Simulation summary

Gd4O4(BO3)Cl (P21/c)
functional: an estimate of Ce³⁺'s light (PBEsol ΔSCF and a learned potential's force constants)
predicted Stokes shift ΔS of the Ce³⁺ activator: 0.20 eV
estimated bandwidth of each component of the Ce³⁺ emission doublet at room temperature: 190 meV

L12 Pt3Zn
functional: r²SCAN
magnetization M: 0.00 μB/atom

Sc4RhCu3 (Pmmm)
functional: r²SCAN
modulus of rigidity: 42 GPa
Young's modulus: 111 GPa

CdMnSnO4 (P4122)
functional: HSE
E_f: -1.61 eV per atom

CuIn2PSe2 (I-4m2)
functional: r2SCANh
magnetization M: 0.00 μB/atom

Ce5Ga2Ge (I4/mcm)
functional: r²SCAN
crystal density: 7.05 g cm⁻³
formation energy with respect to competing phases: 13 meV/atom
atomisation energy per atom: 4.25 eV per atom
D(E_F): 1.22 per eV per atom

HfRhSi (Pnma), dilute Eu solute
functional: r²SCAN
Hf-site substitutional solution enthalpy of Eu: 0.21 eV
solution energy of Eu on the Hf site at saturation: 1.29 eV
change in supercell volume on replacing one hafnium atom with europium: 8.2 Å^3

Hg3Te2S (Imm2)
functional: r2SCAN+rVV10
volume per atom: 31.4 Å^3/atom

Sr2CuIrO6 (I4/m)
functional: r2SCAN+U
volume per atom: 12.3 Å^3/atom

NaAg7Cr8Zr8S32 (Fmm2)
functional: r²SCAN
maximum local magnetic moment: 2.79 Bohr magnetons
magnetisation μ_0M: 0.00 T
FM stabilisation energy against the most favourable competing order: -8 meV per magnetic atom

Pt32N (Pm-3m), spin-paired calculation
functional: r²SCAN
crystal density: 20.81 g cm⁻³
atomisation energy per atom: 5.54 eV per atom
D(E_F): 1.627 per eV per atom

ErFe2Co3 (P6/mmm)
functional: r²SCAN
remark: 4f moments left out
maximum local magnetic moment: 2.80 Bohr magnetons
magnetisation μ_0M: 1.35 T
absolute value of the spin polarization at E_F: 49 %
FM stabilisation energy against the most favourable competing order: 140 meV per magnetic atom

Y3Sc2Ge3 (P63/mcm)
functional: r²SCAN
remark: the magnetic order is undecided
magnetization M: 0.09 μB/atom

LaMnRuGe2 (I-4m2)
functional: r²SCAN
crystal density: 7.76 g cm⁻³
formation energy with respect to competing phases: 17 meV/atom
atomisation energy per atom: 4.92 eV per atom
D(E_F): 0.33 per eV per atom

BiInTe (P-3m1)
functional: r2SCAN+rVV10
crystal density: 6.86 g cm⁻³
formation energy with respect to competing phases: 37 meV/atom
atomisation energy per atom: 2.83 eV per atom
D(E_F): 0.04 per eV per atom

L21 Ir2MnGa
functional: r²SCAN
lowest antisite pair formation energy: 0.36 eV

Tl7AlSb8 (F-43m)
functional: HSE
computed VBM–CBM gap: 0.00 eV

CaPt3Ga2 (P6/mmm)
functional: r²SCAN
magnetization M: 0.00 μB/atom

HfRe2 (P63/mmc), (10-10) face
functional: r²SCAN
γ_surf: 3.02 J m⁻²

Zn2BeO3 (Cmc21)
functional: TASK
TASK-calculated energy separation between the lowest direct gap and the fundamental gap: 0.00 eV

Ca7Mg24CrO32 (C2/m)
functional: r2SCAN0
volume per atom: 10.2 Å^3/atom

Cd5SeS4 (Cmc21)
functional: HSE
computed VBM–CBM gap: 2.04 eV

CdBeTe2 (Pna21)
functional: r2SCAN+rVV10
modulus of rigidity: 24 GPa
Young's modulus: 62 GPa

CaPdCu (Imma), (100) face
functional: r²SCAN
γ_surf: 1.13 J m⁻²